Crystal; Space group; experiment; Theory; Remark; Heat of formation [eV per atom]
vanadium(V) sulfide (V2S5); I4/mmm; -; r2SCAN; -; -0.41
Ti3WO8; C222; -; PBE; -; -2.70
Pt2SSe3; C2/m; -; SevenNet-0 (machine-learned potential); doubtful: it includes the strain energy of another functional's geometry; -0.34
TaSiGe2; R3m; -; LDA+SOC; doubtful: it includes the strain energy of another functional's geometry; 0.61
InGaAlN3; P3m1; -; PET-MAD-S 1.6 (machine-learned potential); -; -0.73
CoFeAs2O8; C2; -; PBE+U; -; -1.55
Ni2Ga3; P-3m1; -; PBEsol; doubtful: it includes the strain energy of another functional's geometry; -0.44
GeSi2C3; C2/m; -; PBE; -; 0.52
VWHf2O8; Cmmm; -; PBEsol; doubtful: it includes the strain energy of another functional's geometry; -2.90
TiZr2HfO8; Pmm2; -; SevenNet-0 (machine-learned potential); -; -3.25
NbTaLuLaO8; P2; -; PBEsol; -; -3.27
GaAu6Sb; Pmm2; -; PBE+D3(BJ); doubtful: it includes the strain energy of another functional's geometry; 0.00
bismuth antimonide (BiSb); R3m; -; PBE+D3(BJ); -; -0.01
TiSiC2; P63mc; -; WC; doubtful: it includes the strain energy of another functional's geometry; -0.13
Al6GaPAs6; Cm; -; r2SCAN; -; -0.62
Ge6SnSe7; I4/mmm; -; rev-vdW-DF2; doubtful: it includes the strain energy of another functional's geometry; -0.31
MoWS4; P-3m1; -; PET-OMAD-S (machine-learned potential); doubtful: it includes the strain energy of another functional's geometry; -0.94
Nb2PbCaO6; Amm2; -; MACE-MPA-0 (machine-learned potential); -; -2.46
Al2CoRh; P4/mmm; -; PBEsol; -; -0.83
Cr2Ti2ZrN5; R3m; -; PET-OMat-S (machine-learned potential); -; -1.23
CoPtSi4; P4/mmm; -; revTPSS; doubtful: it includes the strain energy of another functional's geometry; -0.51
Mo3Te; Fm-3m; -; LDA; doubtful; 0.41
MnPdPtNi; Pmmm; -; MACE-MPA-0 (machine-learned potential); -; -0.26
L12 trinickel aluminide; -; formation enthalpy -37.5 kcal/mol, or -0.407 eV/atom (L1_2); PBE; doubtful: it includes the strain energy of another functional's geometry; -0.42
Ni2Pd3CoFe2; Amm2; -; PET-OMat-S (machine-learned potential); -; -0.04
Co4GeSi3; R3; -; PET-OMat-S (machine-learned potential); -; -0.49
zirconium nitride fluoride (ZrNF); F-43m; -; PBEsol; -; -2.42
wurtzstannite copper zinc tin sulphide; -; Cu2ZnSnS4 (I-4): formation enthalpy -468 kJ/mol (at 298 K, by reaction calorimetry from simple sulphides); WC; doubtful: it includes the strain energy of another functional's geometry; -0.49
TiSi2-type Al2Ru; -; -; PBEsol; doubtful: it includes the strain energy of another functional's geometry; -0.68
Ta2HfSi6; C222; -; LAK; doubtful: it includes the strain energy of another functional's geometry; -0.36
Zr2HfGeO8; Cm; -; WC; -; -3.04
NiPtRuSi6; Imm2; -; MACE-MPA-0 (machine-learned potential); -; -0.39